DFT results

* CaCoNiAs2 [I-4m2, No. 119]: MACE-MPA-0 (machine-learned potential) cell volume per atom 16.6 A^3/atom
* hexagonal La2O3, external pressure of 3 GPa: PBE+D3(BJ) cell volume per atom 15.9 A^3/atom [experimental value: La2O3 (Ia-3) at ambient pressure: volume 18.62 Å³/atom (diffraction)]